DFT results

## Ti [Fm$\bar{3}$m, cubic]
DFT-r2SCAN results
elastic constant C$_{44}$: 67.07 GPa
ν$_H$: 0.341
longitudinal sound velocity v$_l$ (polycrystalline): 6.005 km s⁻¹
isotropic aggregate V$_S$: 2.949 km s⁻¹
Debye temperature derived from elastic moduli: 380.7 K
measured: Ti (P63/mmc): Poisson's ratio = 0.32 (298 K), transverse speed of sound = 3.12 km/s (commercially pure); Ti (hcp, P63/mmc): Debye temperature = 426 K (0 K, calorimetric); Ti (phase not stated): longitudinal speed of sound = 6070 m/s (polycrystal, 293 K, isotropic, unbounded solid)

## Hg2ZnS2Se [P3m1]
Stillinger-Weber (force field) results
elastic constant C$_{44}$: 23.88 GPa
ν$_H$: 0.336
longitudinal sound velocity v$_l$ (polycrystalline): 3.862 km s⁻¹
isotropic aggregate V$_S$: 1.921 km s⁻¹
Debye temperature derived from elastic moduli: 221.8 K

## Pd [Fm-3m]
DFT-PBE results
elastic constant C$_{44}$: 63.83 GPa
ν$_H$: 0.382
longitudinal sound velocity v$_l$ (polycrystalline): 4.431 km s⁻¹
isotropic aggregate V$_S$: 1.934 km s⁻¹
Debye temperature derived from elastic moduli: 261.8 K
measured: C44 = 71.2 GPa (0 K, adiabatic), Poisson's ratio = 0.393 (polycrystal, static optical interferometry), longitudinal speed of sound = 4540 m/s (fcc, 293 K), transverse speed of sound = 1.9 km/s (fcc), Debye temperature = 275 K (fcc, calorimetric, approximate)

## Pb$_3$Si$_3$N$_8$ [P$\bar{6}$, hexagonal]
PET-OMat-S (machine-learned potential) results
elastic constant C$_{44}$: 44.37 GPa
ν$_H$: 0.278
longitudinal sound velocity v$_l$ (polycrystalline): 4.926 km s⁻¹
isotropic aggregate V$_S$: 2.732 km s⁻¹
Debye temperature derived from elastic moduli: 374.9 K

## cubic VN
DFT (LDA) results
elastic constant C$_{44}$: 133.8 GPa
ν$_H$: 0.282
longitudinal sound velocity v$_l$ (polycrystalline): 9.587 km s⁻¹
isotropic aggregate V$_S$: 5.280 km s⁻¹
Debye temperature derived from elastic moduli: 864.2 K
measured: Debye temperature = 527 K (NaCl type, 298 K, diffraction, X-ray Debye-Waller factors); VN (Fm-3m): Poisson's ratio = 0.256 (film, VRH average of measured elastic constants); VN (cubic, Fm-3m): C44 = 138 GPa (epitaxial single-crystal film on MgO(001), 1.2 um thick, SAW velocity directional variation)

## LiGaC [P6$_3$/mmc, hexagonal]
MACE-MPA-0 (machine-learned potential) results
elastic constant C$_{44}$: 11.72 GPa
ν$_H$: 0.372
longitudinal sound velocity v$_l$ (polycrystalline): 5.243 km s⁻¹
isotropic aggregate V$_S$: 2.370 km s⁻¹
Debye temperature derived from elastic moduli: 339.4 K

## MgGeN$_2$ [R3m, rhombohedral]
PET-MAD-S 1.6 (machine-learned potential) results
elastic constant C$_{44}$: 65.64 GPa
ν$_H$: 0.250
longitudinal sound velocity v$_l$ (polycrystalline): 7.527 km s⁻¹
isotropic aggregate V$_S$: 4.347 km s⁻¹
Debye temperature derived from elastic moduli: 628.7 K

## CdO [P4$_2$/mnm, tetragonal]
DFT-PBEsol results
elastic constant C$_{44}$: 16.02 GPa
ν$_H$: 0.425

## PbSi2N4 [I-42d]
PET-OMat-S (machine-learned potential) results
elastic constant C$_{44}$: 120.0 GPa
ν$_H$: 0.299
longitudinal sound velocity v$_l$ (polycrystalline): 6.688 km s⁻¹
isotropic aggregate V$_S$: 3.580 km s⁻¹
Debye temperature derived from elastic moduli: 519.0 K

## Au [I4/mmm]
PET-OMat-S (machine-learned potential) results
remark: doubtful: it relaxed to a cell whose proportions differ from the given one's by over 8%
elastic constant C$_{44}$: 36.44 GPa
ν$_H$: 0.454
measured: Au (Fm-3m): Poisson's ratio = 0.42 (hard drawn)

## Rh [Fm$\bar{3}$m, cubic]
optB88-vdW results
elastic constant C$_{44}$: 179.9 GPa
ν$_H$: 0.260
longitudinal sound velocity v$_l$ (polycrystalline): 6.138 km s⁻¹
isotropic aggregate V$_S$: 3.496 km s⁻¹
Debye temperature derived from elastic moduli: 479.6 K
measured: C44 = 184.1 GPa (single crystal, 300 K), Poisson's ratio = 0.26 (polycrystal, 295 K), longitudinal speed of sound = 6190 m/s, or 6.19 km/s, transverse speed of sound = 3470 m/s, Debye temperature = 480 K (0 K)

## CuNa$_2$SbI$_6$ [P4/m, tetragonal]
DFT-PBE results
remark: doubtful
elastic constant C$_{44}$: 6.79 GPa
ν$_H$: 0.360
longitudinal sound velocity v$_l$ (polycrystalline): 2.605 km s⁻¹
isotropic aggregate V$_S$: 1.218 km s⁻¹
Debye temperature derived from elastic moduli: 121.7 K

## YScInN$_3$ [P3m1, trigonal]
MACE-MPA-0 (machine-learned potential) results
elastic constant C$_{44}$: 81.93 GPa
ν$_H$: 0.254
longitudinal sound velocity v$_l$ (polycrystalline): 6.867 km s⁻¹
isotropic aggregate V$_S$: 3.941 km s⁻¹
Debye temperature derived from elastic moduli: 552.8 K

## Fe$_6$AgSn$_4$ [R$\bar{3}$m, rhombohedral]
PET-OMat-S (machine-learned potential) results
elastic constant C$_{44}$: 9.56 GPa

## Hf$_2$N$_2$Se [P$\bar{3}$m1, trigonal], in the unit cell of Hf$_2$N$_2$S
SevenNet-0 (machine-learned potential) results
elastic constant C$_{44}$: 61.07 GPa
ν$_H$: 0.368
longitudinal sound velocity v$_l$ (polycrystalline): 5.140 km s⁻¹
isotropic aggregate V$_S$: 2.347 km s⁻¹
Debye temperature derived from elastic moduli: 324.1 K

## TaCu [R$\bar{3}$m, rhombohedral]
PET-OMAD-S (machine-learned potential) results
elastic constant C$_{44}$: 66.39 GPa
ν$_H$: 0.406
longitudinal sound velocity v$_l$ (polycrystalline): 4.143 km s⁻¹
isotropic aggregate V$_S$: 1.647 km s⁻¹
Debye temperature derived from elastic moduli: 225.2 K

## AlZrN2 [R-3m]
PET-MAD-S 1.6 (machine-learned potential) results
elastic constant C$_{44}$: 133.0 GPa
ν$_H$: 0.246
longitudinal sound velocity v$_l$ (polycrystalline): 8.569 km s⁻¹
isotropic aggregate V$_S$: 4.974 km s⁻¹
Debye temperature derived from elastic moduli: 756.0 K

## Li2NaAs [Fm-3m]
DFT (LDA) results
elastic constant C$_{44}$: 36.43 GPa
ν$_H$: 0.194
longitudinal sound velocity v$_l$ (polycrystalline): 5.159 km s⁻¹
isotropic aggregate V$_S$: 3.179 km s⁻¹
Debye temperature derived from elastic moduli: 420.0 K

## ZrSiSe [P4/nmm, tetragonal]
DFT-PBE results
remark: doubtful
elastic constant C$_{44}$: 78.69 GPa
ν$_H$: 0.243
longitudinal sound velocity v$_l$ (polycrystalline): 5.580 km s⁻¹
isotropic aggregate V$_S$: 3.251 km s⁻¹
Debye temperature derived from elastic moduli: 404.8 K

## PbZnSSe [R3m, rhombohedral]
vdW-DF-cx results
elastic constant C$_{44}$: 34.81 GPa
ν$_H$: 0.333
longitudinal sound velocity v$_l$ (polycrystalline): 3.838 km s⁻¹
isotropic aggregate V$_S$: 1.919 km s⁻¹
Debye temperature derived from elastic moduli: 228.4 K

## Hg3Cd3SeTe5 [P3m1]
PET-OMat-S (machine-learned potential) results
elastic constant C$_{44}$: 11.27 GPa
ν$_H$: 0.330
longitudinal sound velocity v$_l$ (polycrystalline): 2.826 km s⁻¹
isotropic aggregate V$_S$: 1.423 km s⁻¹
Debye temperature derived from elastic moduli: 144.5 K

## rock-salt HfN [Fm-3m]
DFT-PBEsol results
elastic constant C$_{44}$: 120.9 GPa
ν$_H$: 0.259
longitudinal sound velocity v$_l$ (polycrystalline): 6.085 km s⁻¹
isotropic aggregate V$_S$: 3.471 km s⁻¹
Debye temperature derived from elastic moduli: 509.7 K
measured: C44 = 150 GPa (295 K, neutron scattering), Poisson's ratio = 0.25 (cubic), Debye temperature = 421 K (B1, calorimetric, computed per mole of metal atoms, not per mole of all atoms, low-temperature specific heat)

## GaAlO$_3$ [R3m, rhombohedral]
SevenNet-0 (machine-learned potential) results
elastic constant C$_{44}$: 99.62 GPa
ν$_H$: 0.307
longitudinal sound velocity v$_l$ (polycrystalline): 7.828 km s⁻¹
isotropic aggregate V$_S$: 4.134 km s⁻¹
Debye temperature derived from elastic moduli: 641.5 K

## Si$_5$C$_3$Ge$_2$ [P3m1, trigonal]
SevenNet-l3i5 (machine-learned potential) results
elastic constant C$_{44}$: 7.16 GPa
ν$_H$: 0.384

## Eu2AgCuSb2 [P-6m2]
MACE-MPA-0 (machine-learned potential) results
elastic constant C$_{44}$: 29.40 GPa
ν$_H$: 0.283
longitudinal sound velocity v$_l$ (polycrystalline): 3.369 km s⁻¹
isotropic aggregate V$_S$: 1.854 km s⁻¹
Debye temperature derived from elastic moduli: 207.7 K

## Ga$_5$AlAs$_5$Sb [P3m1, trigonal]
GFN1-xTB (tight binding) results
elastic constant C$_{44}$: 21.35 GPa

## MgZnSSe [R3m, rhombohedral]
PET-OMAD-S (machine-learned potential) results
elastic constant C$_{44}$: 16.15 GPa

## hcp Cu
EAM (force field) results
elastic constant C$_{44}$: 29.23 GPa

## MgZr$_2$N$_3$Br [P4/mmm, tetragonal], in the unit cell of MgZr$_2$N$_3$I
PET-OMAD-S (machine-learned potential) results
elastic constant C$_{44}$: 27.79 GPa
ν$_H$: 0.199
longitudinal sound velocity v$_l$ (polycrystalline): 5.025 km s⁻¹
isotropic aggregate V$_S$: 3.080 km s⁻¹
Debye temperature derived from elastic moduli: 409.4 K

## SrCaBi [I4/mmm]
SevenNet-0 (machine-learned potential) results
elastic constant C$_{44}$: 7.44 GPa
ν$_H$: 0.324
longitudinal sound velocity v$_l$ (polycrystalline): 2.702 km s⁻¹
isotropic aggregate V$_S$: 1.379 km s⁻¹
Debye temperature derived from elastic moduli: 138.0 K

## Li$_2$Sn$_2$C$_3$ [R3m, rhombohedral]
SevenNet-l3i5 (machine-learned potential) results
elastic constant C$_{44}$: 31.68 GPa

## GeTiCSn [P3m1, trigonal]
PET-OMAD-S (machine-learned potential) results
elastic constant C$_{44}$: 26.37 GPa
ν$_H$: 0.356
longitudinal sound velocity v$_l$ (polycrystalline): 4.720 km s⁻¹
isotropic aggregate V$_S$: 2.229 km s⁻¹
Debye temperature derived from elastic moduli: 284.0 K